[PET-OMat-S (machine-learned potential)] PtMn2Mo [P4/mmm, #123], keeping the CrMn2Pt lattice (remark: without LO-TO splitting): top zone-centre optical mode = 229 1/cm
[PET-OMAD-S (machine-learned potential)] GaAgSrCa [F-43m, #216] (remark: without LO-TO splitting): top zone-centre optical mode = 158 1/cm
[DFT (PBEsol)] Rh2O3(II)-type Ga2O3, +2% [001] uniaxial strain (remark: without LO-TO splitting): top zone-centre optical mode = 685 1/cm [experiment: unstrained Ga2O3 (beta (monoclinic), C2/m): highest zone-centre phonon = 766.2 cm⁻¹ (single crystal, Raman spectroscopy)]
[SevenNet-0 (machine-learned potential)] Ga3InP2Sb2 [Amm2, #38] (remark: without LO-TO splitting): top zone-centre optical mode = 291 1/cm
[DFT (r2SCAN)] ZnHg2SeTe2 [Imm2, #44], -2.4% [100] uniaxial strain (remark: without LO-TO splitting): top zone-centre optical mode = 182 1/cm
[DFT (PBEsol)] CuPN2 [I-42d], -2.4% biaxial strain in the (110) plane (remark: without LO-TO splitting): top zone-centre optical mode = 1012 1/cm
[DFT (r2SCAN)] Cd3Zn2Te5 [R3m], +3% uniaxial strain along [11-20] (remark: without LO-TO splitting): top zone-centre optical mode = 184 1/cm
[DFT (PBEsol)] Z phase (CrNbN) (remark: without LO-TO splitting): top zone-centre optical mode = 588 1/cm